DFT results

Within HSE06, orthorhombic BeBa2P2 in Ibam is found to have a calculated smallest direct band-gap energy Eg,dir of 1.23 eV, a calculated band gap in the presence of spin-orbit coupling of 1.15 eV, a ρ_calc of 4.31 g/cm3 and an E_compound − E_competing phases of -24 meV/atom.
LaYO2(O2) in Cm was studied in HSE06, where its calculated smallest direct band-gap energy Eg,dir equals 5.59 eV.
triclinic Rb2MgMoO10P2 in P1 was studied in HSE06, where its calculated smallest direct band-gap energy Eg,dir equals 3.75 eV.
orthorhombic GaYN2 in Pmc2_1 was studied in HSE06, where its calculated smallest direct band-gap energy Eg,dir equals 2.39 eV.
monoclinic Al2GaSb3 in Cc was studied in HSE06, where its calculated smallest direct band-gap energy Eg,dir equals 1.56 eV.
CaZr(BO3)2 in R-3 was studied in HSE06, where its calculated smallest direct band-gap energy Eg,dir equals 6.31 eV.
tetragonal AlGaCu2Se4 in I-4 was studied in HSE06, where its calculated smallest direct band-gap energy Eg,dir equals 1.79 eV, its ρ_calc equals 5.08 g/cm3 and its E_compound − E_competing phases equals 1 meV/atom.
monoclinic Ga2Ca3O6 in P2_1/c was studied in HSE06, where its calculated smallest direct band-gap energy Eg,dir equals 5.02 eV, its ρ_calc equals 3.84 g/cm3 and its E_compound − E_competing phases equals 82 meV/atom.
Within r2SCAN, tetragonal MoAl2O6 in P4_2/mnm is found to have a calculated smallest direct band-gap energy Eg,dir of 1.22 eV.
Experiment gives VHoO4 (I41/amd) a band gap of 3.79 eV (optical absorption). Within HSE06, tetragonal VHoO4 in I4_1/a (remark: 4f levels left out) is found to have a calculated smallest direct band-gap energy Eg,dir of 4.32 eV and a calculated band gap in the presence of spin-orbit coupling of 4.31 eV.
Measurements on CaF2 (Fm-3m) find a smallest direct gap of 12.1 eV (far-UV reflectance). Within r2SCAN, fluorite CaF2 (no spin) is found to have a calculated smallest direct band-gap energy Eg,dir of 8.29 eV.
Measurements on MoCaO4 (I41/a) find a band gap of 3.87 eV (powder, optical band gap) and a band gap of 4.76 eV (single crystal, optical absorption edge). Within HSE06, scheelite-type MoCaO4 in I4_1/a is found to have a calculated smallest direct band-gap energy Eg,dir of 4.85 eV and a calculated band gap in the presence of spin-orbit coupling of 4.85 eV.